DFT results

| Crystal | Symmetry | System | Method | Remark | Result | observed |
|---|---|---|---|---|---|---|
| trigonal Zr2RuVN4 | P3m1, no. 156 | on the lattice of Zr2NbVN4 | PBEsol+DMFT | - | long-time d-shell moment in the paramagnet (maximum over sites) 0.214 μB; largest instantaneous d-shell moment m_inst 1.698 μB; mass enhancement factor 1.160 | - |
| tetragonal Sr2Li2CoO2S2 | I4/mmm, no. 139 | - | DFT-LDA | - | electronic density of states near the Fermi level (within about 0.2 eV) 0.376 states/eV per atom; spin polarisation near the Fermi level -70.40 %; largest local magnetic moment (spin contribution) 1.584 μB | - |
| rhombohedral Na7BiO6 | R3, no. 146 | - | r2SCAN+D3(BJ)-ATM | - | formation energy from the elements -1.5 eV/atom | - |
| rhombohedral In6NP4As | R3, no. 146 | +2% biaxial strain in the (0001) plane | r2SCAN meta-GGA | - | lattice constant a 7.208 Å; c lattice constant 19.82 Å; mass density 5.036 g/cm3; ⟨d_NN⟩ 2.422 Å; d_min(P–first shell) 2.535 Å; maximum first-shell bond length around phosphorus 2.607 Å | - |
| tetragonal Ag2HgSnS4 | I-42m, no. 121 | - | r2SCAN+SOC | - | calculated E_g 0.3 eV | Ag2HgSnS4 (orthorhombic): band gap = 1.45 eV (77 K) |
| B11 TiAg | P4/nmm, no. 129 | - | r2SCAN meta-GGA | - | mean atomic volume 17 Å³ per atom | TiAg (P4/mmm): volume = 17.17 Å³/atom (diffraction) |
| GeSi2C2Sn | I-4m2 | - | DFT-LDA | - | mean atomic volume 15 Å³ per atom | - |
| alpha-strontium metasilicate | - | - | HSE06+BSE | - | RI at 589 nm (incl. excitons) 1.694 | refractive index = 1.637 (at 589 nm, along c) |
| orthorhombic ordered Hg0.25Mg0.75Te | Amm2, no. 38 | - | rMGGAC | - | calculated E_g 2.1 eV | - |
| tetragonal ordered MgMnSn0.75Ge0.25 | I4mm, no. 107 | - | DFT (PBEsol) | - | longitudinal wave speed c_L in a polycrystal 4.613 km s⁻¹; transverse acoustic velocity v_T in polycrystalline form 2.434 km s⁻¹; Debye temperature Θ_D from the average sound velocity 309.0 K | - |
| cubic PtAuAl2 | Fm-3m, no. 225 | on the lattice of PtPdAl2 | HSE06 hybrid DFT | - | calculated E_g 0.0 eV | - |
| Pt2SSe3 | P-3m1 | - | HSE06 hybrid DFT | doubtful: it includes the strain energy of another functional's geometry | formation energy from the elements -0.5 eV/atom | - |
| tetragonal V4TiC4 | I4/m, no. 87 | - | HSE06 hybrid DFT | - | electronic density of states near the Fermi level (within about 0.2 eV) 0.401 states/eV per atom | - |
| tetragonal TiCo2Al2 | I4/mmm, no. 139 | - | PBEsol+DMFT | - | calculated E_g 0.0 eV | - |
| tetragonal TaPd | P4/mmm, no. 123 | - | DFT (PBEsol) | - | formation energy from the elements -0.3 eV/atom | - |
| tetragonal PtNiCuAl3 | P4mm, no. 99 | - | DFT-LDA | - | formation energy from the elements -0.6 eV/atom | - |
| Sn4S6SeTe | R3m | - | TM | doubtful: it includes the strain energy of another functional's geometry | formation energy from the elements -0.5 eV/atom | - |
| monoclinic AlGa3GeAs2Se | Cm, no. 8 | - | DFT (PBEsol) | - | bulk modulus 63 GPa | - |
| rock-salt magnesium selenide | - | - | GLLB-SC | - | calculated E_g 3.9 eV | MgSe (zinc blende, F-43m): band gap = 4.05 eV (300 K) |
| cubic MgHfZn2 | Fm-3m, no. 225 | - | MACE-MPA-0 (machine-learned potential) | - | shear modulus (VRH average) 51.88 GPa; E_VRH 128.7 GPa; second-order elastic constant C11 127.7 GPa; second-order elastic constant C12 60.08 GPa; second-order elastic constant C44 69.10 GPa; Poisson's ratio (Hill) 0.240 | - |
| AlPS2Te2 | P1 | - | mTASK | - | effective mass of electrons 0.77 m_e | - |
| platinum | - | - | r2SCAN meta-GGA | - | electron-phonon mass enhancement parameter λ 0.678; electron mean free path λ (300 K) 5.118 nm | electron–phonon coupling constant = 0.6 (empirical, from tunnelling, Tc and specific heat) |
| tetragonal NaAg4Br5 | I4/mmm, no. 139 | +1.6% biaxial strain in the (001) plane, other dimensions held | r2SCAN meta-GGA | - | ΔE vs. the undeformed cell 3.237 meV per atom; ⟨σ_∥⟩ (tension positive) 1.252 GPa | - |
| trigonal ordered ZrS0.5SeTe0.5 | P3m1, no. 156 | - | DFT-LDA | - | lowest zone-center optical phonon frequency (negative if imaginary) 33.27 cm-1 | - |